Calculated properties

Calculations on Cu2Pd5Mo [Fmmm, No. 69] with HSE06 yield a calculated bandgap of 0.00 eV.

With HSE12s, we obtain for Sc2CF2 [P-3m1] a calculated bandgap of 1.91 eV.

Calculations on CoAuNa2O4(010) [Amm2, No. 38] (film thickness 5.4 Å) with HISS (remark: not the ground state) yield a calculated bandgap of 3.02 eV.

With r2SCAN, we obtain for the (110) surface of TiAuCuIn [F-43m] (9.0 Å film) a calculated bandgap of 0.00 eV.

With PBEsol, we obtain for Zr4TiHf3O4 [P3m1, No. 156] a calculated bandgap of 0.00 eV.

With r2SCAN, we obtain for Cd2OS(010) [Cm, No. 8] (film thickness 3.9 Å) a calculated bandgap of 2.22 eV.

With HISS+SOC, we obtain for the (100) surface of CaGa2SiN4 [I-42m] (4.9 Å film) a calculated bandgap of 1.73 eV.

Calculations on W3VN4(100) [Imm2, No. 44] (film thickness 4.2 Å) with HSE06 yield a calculated bandgap of 0.00 eV.

Calculations on the (11-20) surface of Zr3TaC2N2 [R-3m] (8.0 Å film) with HSE06 yield a calculated bandgap of 0.00 eV.

With LAK, we obtain for GaHg2CuS4 [I-42m, No. 121] a calculated bandgap of 0.44 eV.

With HSE06, we obtain for Cr3C2(110) [Cmcm, No. 63] (film thickness 10.7 Å) a calculated bandgap of 0.00 eV. In the lab, bulk Cr3C2 (Pnma) shows a band gap of 0 eV (metallic, no gap).

Calculations on MnKSb(100) [P4/nmm, No. 129] (film thickness 6.8 Å) with PBEsol+DMFT (remark: not the ground state) yield a calculated bandgap of 0.00 eV.

Calculations on SnMnTl2Br6 [R-3, No. 148] with PBEsol yield a calculated bandgap of 1.10 eV.

With HSE06, we obtain for the (010) surface of Fr2Tl3I5 [C2/m] (10.1 Å film) a calculated bandgap of 3.70 eV.

Calculations on NiPt2(001) [I4/mmm, No. 139] (film thickness 5.5 Å) with HSEsol yield a calculated bandgap of 0.00 eV.

Calculations on a (100) slab of GaZn2AgS4 (~11 Å thick ({110} of the parent tetragonal lattice)) with HSE06 yield a calculated bandgap of 2.54 eV.

Calculations on ordered Ba0.75Ca0.25Se [Cmmm, No. 65] with M06 yield a calculated bandgap of 3.50 eV.

With HISS, we obtain for ordered Mg0.5Hg0.5Te(110) [I-42d, No. 122] (film thickness 11.4 Å) a calculated bandgap of 2.39 eV.

Calculations on Mg4RbAs3 [P4/mmm, No. 123] with r2SCAN yield a calculated bandgap of 1.48 eV.

Calculations on Sn2HfSc3C2(11-20) [P3m1, No. 156] (film thickness 8.3 Å) with HISS yield a calculated bandgap of 0.00 eV.

Calculations on the (100) surface of YFe4As2 [P42/mnm] (7.1 Å film) with PBEsol+DMFT yield a calculated bandgap of 0.00 eV.

Calculations on GaCuS2 [Fdd2, No. 43] with HSE06 yield a calculated bandgap of 2.18 eV. Experiment gives GaCuS2 (chalcopyrite, I-42d) a band gap of 2.38 eV (298 K).

Calculations on Hg3STe2 [Cmc2_1, No. 36] with LDA yield a calculated bandgap of 0.00 eV.

With MS-PBEl, we obtain for OsSbS [P2_1/c, No. 14] a calculated bandgap of 1.31 eV. In the lab, it shows a band gap of 1.2 eV (powder, 300 K, handbook value).